ZnO (zinc(II) oxide) in #136, +0.8% [001] uniaxial strain / r²SCAN / theoretical minimum direct energy gap: 1.218 eV [expt.: unstrained ZnO (adamantine, P63mc): band gap 3.3 eV (300 K)]
FrTl2NbS4 in #121, -1.6% [110] uniaxial strain / r²SCANh / theoretical minimum direct energy gap: 3.392 eV
Al3GaO4 in P1, -2.4% uniaxial strain along [001] / evGW@r²SCAN / theoretical minimum direct energy gap: 5.225 eV
Sr6SiGeO2 in Imm2, at 0.5 GPa / rev-vdW-DF2 (remark: doubtful: the cell isn't fully relaxed) / theoretical minimum direct energy gap: 0.068 eV
ordered Sr0.5Ca0.5S in #123 / HSE06 / theoretical minimum direct energy gap: 3.402 eV
HfGeO4 in Cmmm, +3% biaxial strain in the (001) plane, other dimensions held / HSE06 / theoretical minimum direct energy gap: 3.117 eV
N (nitrogen) in #15, -1% [001] uniaxial strain / revPBE0 / theoretical minimum direct energy gap: 10.56 eV [expt.: N2 (Pa-3): optical gap 8.5 eV (film, 6 K, VUV absorption)]
ZrMo2O8 (zirconium molybdate) in #12, strained +2.25% in shear between [100] and [010] / r²SCAN+D3(BJ) / theoretical minimum direct energy gap: 3.509 eV
Ga7P3As4 in #160 / PBEsol / theoretical minimum direct energy gap: 0.808 eV
ZrCuSiAs-type LaZnAsO / LDA / theoretical minimum direct energy gap: 0.449 eV [expt.: optical gap 1.5 eV (direct allowed; weak absorption tail below 3 eV, assigned with bulk data and calculations, optical absorption)]
CuAu-type copper gallium disulfide / B3PW91 / theoretical minimum direct energy gap: 2.042 eV [expt.: CuGaS2 (chalcopyrite, I-42d): band gap 2.4 eV (direct)]
ordered AlP0.25As0.75 in #25, -4.5% [001] uniaxial strain / evGW@r²SCAN / theoretical minimum direct energy gap: 1.880 eV
InAl2N3 in I-4m2 / DD-r²SCANH / theoretical minimum direct energy gap: 3.445 eV
chalcostibite CuSbS2 in Pnma, +1% uniaxial strain along [001], other dimensions held / DD-RSH-CAM / theoretical minimum direct energy gap: 1.695 eV [expt.: unstrained CuSbS2 (Pnma): smallest direct gap 1.6 eV (300 K, optical absorption)]
BaCdO2 in #152, at the lattice parameters of BaZnO2 / LDA / theoretical minimum direct energy gap: 2.143 eV
BaIn2O4 in #227 / DSH / theoretical minimum direct energy gap: 4.418 eV [expt.: BaIn2O4 (monoclinic, P21/c): band gap 2.8 eV (powder, diffuse reflectance)]